Computed values

formula, space group, system, measured, functional, remark, volume [Å³/atom]
BaZnGa2, "Cmcm, #63", -, -, r2SCAN+SOC, -, 24.1
Sr3PbH2, "Cmcm, #63", -, -, WC, -, 26.5
AlSnTe3, "P-31m, #162", -, -, r2SCAN+D3(BJ), -, 32.2
NaLiBeGeSe4, "I-4, #82", +0.5% uniaxial strain along [001], -, r2SCAN, -, 23.1
FeCo6Ga3, "P21/m, #11", +3% uniaxial strain along [100], -, r2SCAN, -, 11.7
Pd4CoNi4, "I4/mmm, #139", -, -, PBEsol, -, 12.4
Bi3S3Te2, I4/mmm, -, -, r2SCAN+D3(BJ), -, 26.8
LiSeAsTe, "Cm, #8", -, -, optPBE-vdW, -, 25.1
YCu2AlCd, I4mm, at 5 GPa, -, PBEsol, -, 17.4
Ag3Cu2NiBi2, "R3m, #160", -, -, r2SCAN, -, 18.0
Rh2Pd2SbAs, "P4mm, #99", -, -, MACE-MPA-0 (machine-learned potential), -, 17.0
ScAuTe2, "R-3m, #166", -, -, HSE06, -, 26.4
Hf5Ge3, "P63/mcm, #193", -1.5% biaxial strain in the (0001) plane, -, PET-OMat-S (machine-learned potential), -, 18.8
Mn3Sn2, "Pnma, #62", -, -, HSE12, doubtful, 21.2
CaAuCdGe2, "I-4m2, #119", -, -, PBEsol, -, 20.8
TaMnSe5, "P21/m, #11", spins alternating (010) planes, -, rVV10, -, 22.4
Sn5SiN8, R-3m, -, -, PET-OMat-S (machine-learned potential), -, 12.7
FeIn2SnO6, "R-3, #148", spins alternating (10-11) planes, -, r2SCAN, -, 12.5
Pd4In3Sn3, "P3m1, #156", -, -, PBEsol, -, 20.8
Ba2InGaO5, "Cm, #8", +1% biaxial strain in the (001) plane, -, PBEsol, -, 16.0
C4Cl6, "C2/m, #12", -, -, rVV10, -, 23.8
lead tetragermanate, "C2, #5", -, volume = 12.59 Å³/atom (diffraction), HSE06, -, 12.8
CsZnCdBO3Cl2, "R3, #146", -, -, r2SCAN, -, 25.0
BeLi2F4, I-42m, -, BeLi2F4 (R-3): volume = 10.82 Å³/atom (diffraction), PBEsol, -, 10.4